Within HSE12s, a neutral Mo vacancy (site 4 of 5) in WMo5C3 in Cm (36-atom cell) is found to have a density of states within about 0.4 eV of the Fermi level of 0.399 states/eV per atom.

Within TASK, zirconium-site tungsten (site 2 of 3) in ordered Hf0.625Zr0.375C in P3m1 (sublattice concentration 1/9) is found to have a density of states within about 0.4 eV of the Fermi level of 0.250 states/eV per atom.

Antimony-site silicon in NiRhMg2Sb2 in C2/c (sublattice concentration 1/8) was studied in OFR2 (remark: doubtful: it includes the strain energy of another functional's geometry), where its substitution energy equals 0.11 eV.

Within DFT-LDA, a slab model of the (11-20) surface of HfMgAs2 (ca. 8 Å thick, in the ordered crystal's own setting, outermost As sites occupied by Sb) is found to have a work function of 4.70 eV.

YPt2Sn in P63/mmc was studied in SevenNet-l3i5 (machine-learned potential), where its volume equals 20.6 Å³ per atom.

ZnBaOS in P3m1 was studied in GGA-PBEsol, where its volume equals 20.8 Å³ per atom. In the lab, ZnBaOS (Cmcm) shows a volume of 19.47 Å³/atom (240 K, diffraction).

Within r²SCAN, a (010)-oriented surface of PbCdAsP in Cc (slab thickness = 8.6 Å) is found to have an electron affinity of 4.49 eV.

W substituting for Si (site 1 of 3) in HP2-SiS2 in P21/c (1 in 12) was studied in r²SCAN, where its substitution energy equals 2.07 eV.

Within GGA-PBEsol, tellurium-site antimony (4-fold site) in Cs2Te3 in Immm (sublattice concentration 1/21) is found to have a substitution energy of 0.50 eV.

DyNiSb2 in P4/nmm was studied in HISS, where its computed band gap equals 0.00 eV.

Within HISS, Ni5Ge in Cmmm (remark: doubtful: the cells may be in different spin or electronic states, so their differences needn't come from the stated change) is found to have a magnetic moment of 0.58 μB per atom.

Within PBEsol+DMFT, CdPdMnTi in Pmmm is found to have a largest lasting moment of a d shell in the paramagnet of 1.966 μB, a largest instantaneous moment of a d shell of 2.707 μB and a mass enhancement of the quasiparticles of 3.224.

Within GGA-PBEsol, a (110)-oriented surface of ordered Hf0.2Zr0.4Ti0.4N in I4mm (slab thickness = 8.9 Å) is found to have a work function of 2.31 eV.

Within PBEsol+DMFT, Os2W5CrS8 in P1 is found to have a largest lasting moment of a d shell in the paramagnet of 0.209 μB, a largest instantaneous moment of a d shell of 1.879 μB and a mass enhancement of the quasiparticles of 1.044.

B substituting for C (next to 3 Ni and 6 Ti) in TiNiC in P-62m (1 in 9) was studied in GGA-PBEsol, where its density of states within about 0.4 eV of the Fermi level equals 0.608 states/eV per atom.

A (001)-oriented surface of Pd3Se4 in C2/m (slab thickness = 11.1 Å) was studied in r2SCAN+D3(BJ), where its surface energy equals 1.22 J/m².

Within BEEF-vdW, Rh8La3Sr in R3m is found to have a density of states within about 0.4 eV of the Fermi level of 0.812 states/eV per atom.

Within PET-OMat-S (machine-learned potential), Pt2CoRh in R-3m is found to have a formation energy of -0.02 eV per atom.

Selenium-site bromine in Pt3Cs2Se4 in Fmmm (sublattice concentration 1/16) was studied in TASK, where its net spin moment of the cell equals 0.998 μB and its largest spin moment on one atom equals 0.234 μB.

Within HSE12, the (110) surface of Ag4Cu in I4/m (13.4 Å film) is found to have a computed band gap of 0.00 eV.

Within mBEEF, a neutral missing molybdenum atom in RuMoWV in F-43m (32-atom cell, chemical potentials of the pure elements) (remark: doubtful: it includes the strain energy of another functional's geometry) is found to have a formation energy of 2.52 eV.

Within HSE, tin-site niobium in SnZnAg2S4 in I-42m (sublattice concentration 1/4) is found to have a computed gap between filled and empty levels of 0.682 eV, a net spin moment of the cell of 0.999 μB and a largest spin moment on one atom of 0.738 μB.

The (10-11) surface of AlB2-type VB2 in P6/mmm (3.9 Å film) was studied in r2SCAN+D3(BJ)-ATM, where its work function equals 4.83 eV. Experimentally, VB2 (P6/mmm) has a work function of 3.88 eV (probably effective work function, thermionic emission).

Al3AgAu4Ca2 in C222 was studied in vdW-DF2, where its density of states within about 0.4 eV of the Fermi level equals 0.424 states/eV per atom.